Simulation summary

* Cl3ORe (P4_2/mnm, no. 136): r2SCAN+rVV10 volume 21.3 Å³/atom
* manganese hafnium tantalum oxide Mn2Hf3Ta2O13 (C2/m, no. 12): GGA-PBE largest atomic moment 4.04 μB, magnetisation 0.00 T, lead of parallel spins over the best other order -30 meV per magnetic atom
* Al2AsTe (R-3m, no. 166): r²SCAN volume 27.9 Å³/atom
* Br4F2Rb2Ta (C2/m, no. 12): r2SCAN+rVV10 density 4.57 g/cm³, energy above competing phases 16 meV/atom, cohesive energy 4.11 eV/atom
* zinc-blende BeS (F-43m): GGA-PBE net magnetic moment 0.00 μB/atom
* Mn3Co3NiSn (Pmm2): GGA-PBE net magnetic moment 1.75 μB/atom
* potassium mercury arsenide KHgAs (P4/nmm, no. 129): r²SCAN volume 28.1 Å³/atom; vs observed: KHgAs (P63/mmc): volume 29.24 Å³/atom (diffraction)
* lanthanum scandium antimonide LaScSb (I4/mmm, no. 139): GGA-PBE formation energy -0.89 eV/atom
* NaSrCu2P2 (P63/mmc): r²SCAN theoretical band gap 0.00 eV
* MnIrPt (I4mm): r²SCAN density 17.20 g/cm³, energy above competing phases 157 meV/atom, cohesive energy 5.69 eV/atom, states at Fermi level 0.83 per eV per atom
* nickel gallium silicide Ni6GaSi2 (P-62m, no. 189): r²SCAN formation energy -0.42 eV/atom
* LaPtAs (P63/mmc): r²SCAN formation energy -1.47 eV/atom
* intermetallic La6Mg7Ag5 (P-62m, no. 189): GGA-PBE net magnetic moment 0.00 μB/atom
* potassium bismuth niobium oxide K2BiNbO6 (Amm2, no. 38): r²SCAN formation energy -1.99 eV/atom
* TiVMn (Imma): GGA-PBEsol formation energy -0.23 eV/atom
* gadolinium bismuth telluride GdBiTe (P4/nmm, no. 129): r²SCAN shear modulus 34 GPa, Young's modulus 87 GPa
* uranium aluminum silicide UAlSi (I-4m2, no. 119): r²SCAN density 7.88 g/cm³, energy above competing phases 14 meV/atom, cohesive energy 4.92 eV/atom, states at Fermi level 0.31 per eV per atom
* F5GeK (P6_3/mmc, no. 194): GGA-PBE density 1.53 g/cm³, energy above competing phases 7 meV/atom, cohesive energy 4.08 eV/atom
* manganese molybdenum chloride MnMoCl6 (R-3, no. 148): r2SCAN+U formation energy -1.23 eV/atom
* SrBe4O5 (C2): r2SCANh theoretical least direct gap 5.87 eV, density 3.56 g/cm³, energy above competing phases 26 meV/atom
* ILaSe (P6_3/mmc, no. 194): HSEsol net magnetic moment 0.00 μB/atom
* ordered Sn2GeSb0.5As1.5 (P3m1, no. 156): r²SCAN volume 29.5 Å³/atom
* Pb(OH)Cl (P63mc): r2SCAN+rVV10 net magnetic moment 0.00 μB/atom
* Be3O14P2Pb3Te (P321, no. 150): r²SCAN electronic permittivity by r2SCAN 3.79
* intermetallic Na2Pt6Tl5 (P6/mmm, no. 191): r²SCAN net magnetic moment 0.00 μB/atom
* BiBO3 (R3m): r2SCAN+rVV10 density 7.44 g/cm³, energy above competing phases 50 meV/atom, cohesive energy 5.47 eV/atom
* Ho3Pt4Si4 (Immm): GGA-PBE volume 17.7 Å³/atom
* cubic Laves phase Be2Ta: GGA-PBE volume 11.6 Å³/atom
* Lu2Mo2C3 (C2/m): r²SCAN formation energy -0.45 eV/atom
* sodium platinum gold oxide NaPtAu2O4 (C2/m, no. 12): r²SCAN formation energy -0.61 eV/atom
* MoRe4Al5 (P4/n): GGA-PBE volume 14.6 Å³/atom
* intermetallic Mn4Co3Ir5Ga4 (P-43m, no. 215): r²SCAN net magnetic moment 0.00 μB/atom